Computed values

GGA-PBEsol gives the (311) surface of cubic SrF2 in Fm-3m (10.6 Å film) a valence band maximum below the vacuum level of 6.61 eV. In experiments on SrF2 (Fm-3m), the ionisation energy is 10.96 eV (printed as work function, Fermi energy plus half the gap). GGA-PBE predicts that the fluorite-type nickel disilicide(111) surface (15.6 Å film) (remark: doubtful: it includes the strain energy of another functional's geometry) has a specific surface energy of 1.00 J m⁻². GGA-PBEsol predicts that the HfTiGa₂As₂(100) surface in C2, No. 5 (8.9 Å film) has a mean NN distance of 2.632 angstrom, a separation of the film's two opposite outermost atomic planes of 6.916 angstrom and a shortest interatomic distance of 2.570 angstrom. GGA-PBEsol gives Se substituting for P in Nb3CP2 in R32 (1 in 8) (remark: doubtful) a D(E) averaged from about 0.4 eV below to about 0.4 eV above EF of 0.528 states/eV per atom. GGA-PBE gives a neutral indium vacancy defect (site 2 of 2) in In₂AlN₃ in P3m1, No. 156 (24-atom cell) a total spin moment ms of the cell of 3 μ_B and a maximum atom-resolved spin moment of 0.271 μ_B. MACE-MPA-0+D3(BJ) (machine-learned potential) gives BiSbSe₂Te in C2/m, No. 12 (remark: without LO-TO splitting) a top zone-centre optical mode of 190 cm-1. Experimentally, BiSbSe2Te (alloy, R-3m) has a highest zone-centre phonon of 186.6 cm⁻¹ (5 K, Raman). LDA gives the aluminum antimonide(110) surface in Cmcm, No. 63 (4.2 Å film) (remark: doubtful) a work function Φ of 5.27 eV. Measurements on AlSb (phase not stated) find a work function of 4.86 eV (single crystal, (110) face, n-type). GGA-PBEsol predicts that MgCdZn₂S₄ in Amm2, No. 38 has a lattice parameter along the a axis of 3.907 angstrom, a unit-cell edge length b of 7.800 angstrom and a lattice constant c of 11.21 angstrom.